InGaO3 (space group R3) | MACE-MPA-0+D3(BJ) (machine-learned potential) | volume per atom: 11.7 Å3/atom [measured: InGaO3 (P63/mmc): volume = 11.42 Å³/atom (diffraction)]
corundum-type Ga₂O₃ | DFT-LDA | volume per atom: 9.5 Å3/atom [measured: Ga2O3 (C2/m): volume = 10.44 Å³/atom (273 K, diffraction)]
C54 TiSi2 (space group Fddd) | PET-OMAD-S (machine-learned potential) | volume per atom: 13.8 Å3/atom [measured: volume = 14.14 Å³/atom (diffraction)]
Pt3In5Ga (space group I-4m2) | DFT (PBE) | volume per atom: 22.0 Å3/atom
BiNaSSe (space group Pmn2₁, orthorhombic) | SevenNet-0 (machine-learned potential) | volume per atom: 25.3 Å3/atom
O₈Sn₃Zr (space group Fmm2, orthorhombic) | rigid-ion Morse (force field) | volume per atom: 31.2 Å3/atom
NbO₈Sc₂Ta (space group P1, triclinic) | DFT (PBE) | volume per atom: 11.3 Å3/atom
Cu₄Mn₂PtS₈Sn (space group Amm2, orthorhombic) | DFT (PBEsol) | volume per atom: 18.5 Å3/atom
AsF₆KRb₂ (space group Fm3̄m, cubic) | DFT (PBEsol) | volume per atom: 18.6 Å3/atom
ordered Sb₂S₀.₅Te₂.₅ (space group P1̄, triclinic) | revPBE+D3(BJ) | volume per atom: 29.4 Å3/atom
Pd4S (space group P-421c) | PET-MAD-S 1.6 (machine-learned potential) | volume per atom: 15.0 Å3/atom
GeN₄Si₂ (space group P2₁/m, monoclinic) | r2SCAN meta-GGA | volume per atom: 11.0 Å3/atom
CoFe₅Ni₄ (space group P2/m, monoclinic) | MEAM (force field) | volume per atom: 11.5 Å3/atom
Hg₃Se₂Te (space group Imm2, orthorhombic) | SevenNet-l3i5 (machine-learned potential) | volume per atom: 32.9 Å3/atom
MgO₆Ti₂Zn (space group R3, rhombohedral) | r2SCAN meta-GGA | volume per atom: 10.3 Å3/atom
GeO₁₂SiSn₂Zn₄ (space group R3, rhombohedral) | rigid-ion Morse (force field) | volume per atom: 10.0 Å3/atom
AlGaN₄ScY (space group Pm, monoclinic) | PET-OMat-S (machine-learned potential) | volume per atom: 13.6 Å3/atom
AlHfN₂ (space group P3̄m1, trigonal) | PET-OMat-S (machine-learned potential) | volume per atom: 10.4 Å3/atom
AgP₂ (space group P2₁/c, monoclinic) | PET-OMAD-S (machine-learned potential) | volume per atom: 18.3 Å3/atom [measured: volume = 18.76 Å³/atom (diffraction)]
Zr3WRu2Si3 (space group Amm2) | PET-OMat-S (machine-learned potential) | volume per atom: 16.3 Å3/atom
ordered Hf₀.₂₅Zr₀.₇₅Al₃ (space group Amm2, orthorhombic) | MACE-MPA-0 (machine-learned potential) | volume per atom: 17.1 Å3/atom
SSe₃ (space group Im3̄m, cubic) | rev-vdW-DF2 | volume per atom: 21.5 Å3/atom
Mo₃ReS₄Te₄ (space group Pm, monoclinic) | PBE+D3(BJ) | volume per atom: 20.4 Å3/atom
AlInN₈Sc₆ (space group P2, monoclinic) | r2SCAN meta-GGA | volume per atom: 11.3 Å3/atom